Calculated properties

Within r²SCAN, the (11-20) surface of WC-type niobium nitride (P-6m2, #187) (7.3 Å thick layer) (remark: doubtful: it includes the strain energy of another functional's geometry) is found to have a surface formation energy of 3.20 J m⁻².

Ga$_3$InP$_3$As (Amm2, #38) was studied in GGA-PBE, where its average bond length from Ga to its 4 closest atoms equals 2.434 Å.

the Fe-Co-Al compound FeCoAl$_2$ (Fm-3m, #225) was studied in r²SCAN, where its mean atomic volume equals 11.4 Å³/atom.

Within GGA-PBE, a sheet of Al2Ga2Te2SeS (remark: doubtful: it includes the strain energy of another functional's geometry) is found to have a ΔE$_{mix}$ vs. isostructural 2D Ga$_4$Te$_2$SeS and 2D Al$_4$Te$_2$SeS of -8.598 meV/atom.

Within PET-OMAD-S (machine-learned potential), the (110) surface of LiSi2N3 (Cmc21) (9.2 Å film) is found to have a surface formation energy of 1.75 J m⁻².

BiSnSbTe$_4$ (C2/m, #12) was studied in GGA-PBEsol, where its N(E) within ~0.4 eV of E$_F$ equals 0.449 states/eV per atom.

The (0001) surface of quartz (silica) (P3$_2$21, #154) (5.5 Å thick layer) was studied in GGA-PBEsol, where its electron affinity equals 4.83 eV. Experiment gives SiO2 (amorphous) an electron affinity of 0.9 eV (298 K).

Within PET-OMat-S+D3(BJ) (machine-learned potential), cubic gallium antimonide is found to have a mean atomic volume of 28.8 Å³/atom.

A two-dimensional (2D) nanosheet of beta-indium monoselenide (P6$_3$/mmc, #194) (number of layers: 2) was studied in PBE+D3(BJ), where its lowest zone-center optical phonon frequency (negative if imaginary) equals 11.71 cm⁻¹.

Within MACE-MPA-0 (machine-learned potential), the Ag-In-Bi compound Ag$_4$In$_7$Bi (Amm2, #38) is found to have an enthalpy of formation of -0.03 eV per atom.

Within PBE+D3(BJ), a free-standing 2D crystal of Pt2SSeTe2 (P3m1) (number of layers: 2) (remark: doubtful) is found to have a work function Φ of 4.96 eV.

Within GGA-PBE, a neutral Y-site vacancy in A-type yttrium oxide (30-atom simulation cell, +1% equibiaxial strain parallel to (0001)) is found to have a total spin moment m$_s$ of the cell of 2.997 μ_B and a largest atomic spin magnetic moment of 0.291 μ_B.

The (001) surface of tetragonal lanthanum dicarbide (9.8 Å thick layer) was studied in GGA-PBEsol, where its surface formation energy equals 0.92 J m⁻².

The (001) surface of cristobalite-type germanium dioxide (P4$_1$2$_1$2, #92) (7.3 Å thick layer) was studied in HSE03, where its electron affinity equals 5.81 eV.

Within MACE-MPA-0+D3(BJ) (machine-learned potential), orthorhombic perovskite strontium stannate (Pnma, #62) is found to have a mean atomic volume of 13.4 Å³/atom. Experimentally, it has a volume of 13.13 Å³/atom (diffraction).

Mg$_8$SiGe$_3$ (Pm-3m, #221) was studied in r²SCAN, where its polycrystalline longitudinal sound velocity equals 6.588 km s⁻¹, its polycrystalline transverse sound velocity equals 4.184 km s⁻¹ and its Debye temperature derived from elastic moduli equals 493.5 K.

Within PET-MAD-S 1.6 (machine-learned potential), a neutral N-site vacancy in θ-tantalum nitride (supercell size: 36 atoms, chemical potential limit: N-rich) is found to have an E$_{form}$ of 3.39 eV.

A neutral Si vacancy in willemite-II Si3N4 (I-43d) (28-atom cell) was studied in GGA-PBEsol, where its total spin moment m$_s$ of the cell equals 4 μ_B.

Al substituting for Sn in SnPtSSe3 (Pm) (12.5% Al) was studied in r2SCAN+D3(BJ), where its theoretical largest eigenvalue gap in the neighborhood of the Fermi level equals 0.468 eV and its theoretical electronic gap between occupied and empty levels equals 0.000 eV.

Mg3P2O8 (R-3m) was studied in GGA-PBE, where its enthalpy of formation equals -2.35 eV per atom. In experiments on Mg3P2O8 (P21/c), the formation enthalpy is -3780 kJ/mol (powder, 298 K, tabulated thermochemical value).

The (110) surface of NiCuAl2 (P4/mmm) (10.2 Å film) was studied in GGA-PBEsol, where its surface formation energy equals 1.50 J m⁻².

Within SevenNet-0 (machine-learned potential), the (100) surface of Al5P4As (I-4) (13.1 Å film) is found to have a surface formation energy of 1.38 J m⁻².

Within r²SCAN, Si on the Al site (6-fold site) in magnesium aluminate (Imma, #74) (on 1 of 8 sublattice sites) (remark: doubtful: the cell isn't fully relaxed) is found to have a ΔE$_{sub}$ of 4.96 eV.

the scandium gallium aluminum phosphide ScGaAl$_2$P$_4$ (P1, #1) was studied in DFT-LDA, where its mean atomic volume equals 21.1 Å³/atom.

Within PET-OMat-S (machine-learned potential), the W-Mo compound W$_2$Mo (Fmmm, #69) is found to have an enthalpy of formation of -0.01 eV per atom.

ZnCd$_3$TeS$_3$ (R3m, #160) was studied in r²SCAN, where its theoretical bandgap equals 1.22 eV.

Within PW91, the (0001) surface of Au-Ag compound AuAg$_3$ (P6$_3$/mmc, #194) (9.6 Å thick layer) (remark: doubtful: it includes the strain energy of another functional's geometry) is found to have a surface formation energy of 0.85 J m⁻².

The (001) surface of perovskite MgGeO3 (Pnma) (5.0 Å film) was studied in LAK, where its ionization energy equals 6.52 eV.

Within PBEsol+D3(BJ), In$_2$PBr (Pmn2$_1$, #31) is found to have a theoretical bandgap of 0.57 eV.

Within GGA-PBE, Ni$_2$GeSi (Pmm2, #25) (remark: doubtful: it includes the strain energy of another functional's geometry) is found to have an enthalpy of formation of -0.27 eV per atom.

A neutral Fe-site vacancy in lithium iron phosphide LiFeP (P4/nmm, #129) (24-atom supercell) was studied in vdW-DF-C09, where its N(E) within ~0.4 eV of E$_F$ equals 0.506 states/eV per atom.

Within r²SCAN, Co substituting for Pd in PdNiSi2 (Pmn21) (1 in 8) is found to have a N(E) within ~0.4 eV of E$_F$ of 0.275 states/eV per atom.